First-principles data

## AlY₃N₄ in R3̄m, no. 166, O substitutional on N (next to 6 Y), 1 in 16
PBE results
calculated widest gap in the density of states around EF: 0.328 eV
calculated energy of the lowest unoccupied state relative to the highest occupied state: 0.000 eV

## dibismuth tritelluride (Bi₂Te₃), Si substitutional on Bi in a sheet, 25% Si
PBE results
calculated widest gap in the density of states around EF: 0.560 eV
calculated energy of the lowest unoccupied state relative to the highest occupied state: 0.000 eV

## caesium silver antimony bromide double perovskite in Fm3̄m, no. 225, S substitutional on Br, 1 in 18
LDA results
calculated widest gap in the density of states around EF: 0.476 eV
calculated energy of the lowest unoccupied state relative to the highest occupied state: 0.000 eV
experiment: undoped Cs2AgSbBr6 (double perovskite, Fm-3m): band gap = 1.64 eV (indirect)

## Li4SrSe2I2 in P4/mmm
HSE06@PBE results
calculated widest gap in the density of states around EF: 3.106 eV
calculated energy of the lowest unoccupied state relative to the highest occupied state: 3.106 eV

## rhombohedral potassium metaniobate, W substitutional on Nb, 1 in 7
WC results
calculated widest gap in the density of states around EF: 1.395 eV
calculated energy of the lowest unoccupied state relative to the highest occupied state: 0.000 eV

## SnCe₂SiO₈ in I4̄m2, no. 119
HSEsol results
calculated widest gap in the density of states around EF: 2.892 eV
calculated energy of the lowest unoccupied state relative to the highest occupied state: 2.892 eV

## Sn₃HfO₈ in Pmmm, no. 47, neutral vacant O site (site 1 of 4), 24-atom cell
r²SCAN results
calculated widest gap in the density of states around EF: 1.251 eV
calculated energy of the lowest unoccupied state relative to the highest occupied state: 1.251 eV

## palladium thiophosphate (Pd₃P₂S₈) in P3̄m1, no. 164, As substitutional on P, 1 in 4
PBE0 results
calculated widest gap in the density of states around EF: 2.954 eV
calculated energy of the lowest unoccupied state relative to the highest occupied state: 2.954 eV
experiment: undoped Pd3P2S8 (trigonal layered kagome, P-3m1): band gap = 2.0 eV (single crystal, optical transmittance)

## ordered CaTe₀.₅Se₀.₅ in P4/mmm, no. 123, S substitutional on Se (site 1 of 3), 1 in 8
PBE+D3 results
calculated widest gap in the density of states around EF: 1.459 eV
calculated energy of the lowest unoccupied state relative to the highest occupied state: 1.459 eV

## ordered Sn₀.₅Ge₀.₅O₂ in Cmmm, no. 65
optB88-vdW results
calculated widest gap in the density of states around EF: 0.978 eV
calculated energy of the lowest unoccupied state relative to the highest occupied state: 0.978 eV

## Li₄GeSiS₆ in Cm, no. 8
PBE0@PBE results
calculated widest gap in the density of states around EF: 4.129 eV
calculated energy of the lowest unoccupied state relative to the highest occupied state: 4.129 eV

## ZnCd₃SeTe₃ in R3m, no. 160, As substitutional on Te (next to 1 Cd and 3 Zn), 1 in 12
r²SCAN results
calculated widest gap in the density of states around EF: 0.946 eV
calculated energy of the lowest unoccupied state relative to the highest occupied state: 0.000 eV

## CuMgO₂ in P2₁/m, no. 11, Ga substitutional on Cu (site 2 of 2), 1 in 8
PBEsol results
calculated widest gap in the density of states around EF: 0.747 eV
calculated energy of the lowest unoccupied state relative to the highest occupied state: 0.000 eV

## ordered Cd₀.₅Mg₀.₅S in P3m1, no. 156, Mn substitutional on Cd, 1 in 9
PBE results
calculated widest gap in the density of states around EF: 1.501 eV
calculated energy of the lowest unoccupied state relative to the highest occupied state: 1.501 eV

## NbTaK₂O₆ in P4/mmm, no. 123, neutral interstitial H, 30-atom cell
PBE results
remark: doubtful: the moment doesn't fit the electron count, so bands are partly filled on this k-mesh
calculated widest gap in the density of states around EF: 1.321 eV
calculated energy of the lowest unoccupied state relative to the highest occupied state: 0.000 eV
experiment: undoped KTa0.5Nb0.5O3 (alloy): band gap = 3.6 eV

## ordered W₀.₂₅Mo₀.₇₅S₂ in Pmm2, no. 25
PBE0@PBE results
calculated widest gap in the density of states around EF: 1.969 eV
calculated energy of the lowest unoccupied state relative to the highest occupied state: 1.969 eV

## LiNbO2 in P63/mmc, Ti substituting for Nb, 25% Ti
HSE06 results
calculated widest gap in the density of states around EF: 2.265 eV
calculated energy of the lowest unoccupied state relative to the highest occupied state: 1.001 eV
M_tot per cell: 0.997 μ_B
largest atomic spin magnetic moment: 0.852 μ_B

## InGa2Al2As5 in Cm, Zn substituting for Ga (site 1 of 2), 1 in 6
PBE results
calculated widest gap in the density of states around EF: 0.737 eV
calculated energy of the lowest unoccupied state relative to the highest occupied state: 0.000 eV

## RbThCuS3 in Cmcm
HSE03 results
calculated widest gap in the density of states around EF: 2.843 eV
calculated energy of the lowest unoccupied state relative to the highest occupied state: 2.843 eV

## Ba2LaRuO6 in R-3
optB86b-vdW results
calculated widest gap in the density of states around EF: 1.702 eV
calculated energy of the lowest unoccupied state relative to the highest occupied state: 0.142 eV

## ordered Zn₀.₂₅Cd₀.₇₅S in P4̄3m, no. 215, neutral vacant S site, 32-atom cell
LDA results
calculated widest gap in the density of states around EF: 1.694 eV
calculated energy of the lowest unoccupied state relative to the highest occupied state: 1.694 eV

## GeSi₂ in Cm, no. 8
r²SCAN results
calculated widest gap in the density of states around EF: 0.687 eV
calculated energy of the lowest unoccupied state relative to the highest occupied state: 0.687 eV

## BNbO₄ in I4₁/amd, no. 141, neutral interstitial O, 36-atom cell
PBE0 results
calculated widest gap in the density of states around EF: 4.995 eV
calculated energy of the lowest unoccupied state relative to the highest occupied state: 4.995 eV

## MgSnN2 in R3m, neutral N vacancy (next to 3 Mg and 1 Sn), 28-atom cell
RPBE results
calculated widest gap in the density of states around EF: 0.827 eV
calculated energy of the lowest unoccupied state relative to the highest occupied state: 0.000 eV
experiment: undoped MgSnN2 (alloy, Fm-3m): band gap = 2.3 eV